Calculated properties

BaFe₂P₂O₈ (space group P-1) | r2SCAN | largest spin moment on one atom 3.620 μB [measured: BaFe2P2O8 (R-3): ordered moment = 5 μB (for Fe, powder neutron diffraction)]
ScBi₂FeO₆ (space group R3), +1% biaxial strain parallel to (0001) | CHGNet 0.3.0 (machine-learned potential) | volume 13.6 Å³ per atom
PtCuIn (space group F-43m) | PBE | volume 18.3 Å³ per atom
CdZn₂P₂ (space group P-42m) | PBEsol | lattice constant a 5.751 Å | lattice constant c 5.877 Å | density 5.213 g/cm³ | mean distance to the nearest neighbour 2.477 Å | shortest distance from Cd to its first shell of neighbours 2.607 Å | longest distance from Cd to its first shell of neighbours 2.938 Å
MgCdSe2 (space group R3m) | r2SCAN | volume 27.5 Å³ per atom
Mn₃PtPdNi (space group Pmm2) | PBE (remark: not the ground state) | volume 14.3 Å³ per atom
Cd₄SSeTe₂ (space group P3m1), P3m1 configuration, 10% heteroatomic pairs | PBE | formation energy -0.51 eV per atom
CsInI₂ (space group P-3m1) | PBE | formation energy -1.09 eV per atom
VSnSe₄ (space group P3m1) | PBE+D3(BJ) | net magnetic moment 0.18 μB per atom
IrCo₃GeSi₃ (space group R3), at 6 GPa | SevenNet-l3i5 (machine-learned potential) | lowest optical phonon at the zone centre (negative if imaginary) 106.1 cm⁻¹
γ′-NbCo₃ | PBE | bulk modulus 243 GPa
Cs₃Cl₂Br (space group Immm), under uniaxial strain of -3.6% in the [100] direction | vdW-DF-cx | volume 43.2 Å³ per atom
Pt₂MnSe₃ (space group P-3m1) | r2SCAN (remark: doubtful: it includes the strain energy of another functional's geometry) | formation energy -0.42 eV per atom
Ga₃SbAs₂ (space group P3m1) | PBE | bulk modulus 53 GPa
Ga₄Al₂P₃As₃ (space group P3m1), under uniaxial strain of +1% in the [11-20] direction | LDA | calculated band gap 0.65 eV
La₂C₃ (space group I-43d) | PBE | density of states within about 0.4 eV of the Fermi level 0.662 states/eV per atom